Task: estimate the rigid-ion Morse (force field) result for ZrGeO₄ (I4̄m2) (remark: doubtful: it relaxed to a cell whose proportions differ from the given one's by over 8%; without LO-TO splitting).
Answer: maximum zone-center phonon frequency (no LO-TO splitting) 981 cm^-1
When ZrGeO4 (I41/a) is measured, the highest zone-centre phonon is 802 cm⁻¹ (powder, Raman spectroscopy).

Q: What does PBE give for Ta2O5 (Cmmm) (+1% uniaxial strain along [010]) (remark: without LO-TO splitting)?
A: The maximum zone-center phonon frequency (no LO-TO splitting) is 811 cm^-1.

Task: estimate the PBEsol result for ordered Zr₀.₅Hf₀.₅N (P4/mmm) (remark: without LO-TO splitting).
Answer: maximum zone-center phonon frequency (no LO-TO splitting) 526 cm^-1

Q: What does MACE-MPA-0 (machine-learned potential) give for Cs₂AgSbI₆ (P4/mmm) (remark: without LO-TO splitting)?
A: The maximum zone-center phonon frequency (no LO-TO splitting) is 119 cm^-1.

Task: estimate the EAM (force field) result for TiAl₂ (Cmmm) (remark: without LO-TO splitting).
Answer: maximum zone-center phonon frequency (no LO-TO splitting) 399 cm^-1

Q: What does SevenNet-0 (machine-learned potential) give for cubic SrSi₂ ((001)-plane biaxial strain: +0.75%) (remark: without LO-TO splitting)?
A: The maximum zone-center phonon frequency (no LO-TO splitting) is 325 cm^-1.

Task: estimate the PBEsol result for CsNaO₈I₂ (R3̄m) (remark: without LO-TO splitting).
Answer: maximum zone-center phonon frequency (no LO-TO splitting) 840 cm^-1

Task: estimate the PET-OMat-S (machine-learned potential) result for VTaGe₄ (Pmc2₁) (remark: without LO-TO splitting).
Answer: maximum zone-center phonon frequency (no LO-TO splitting) 308 cm^-1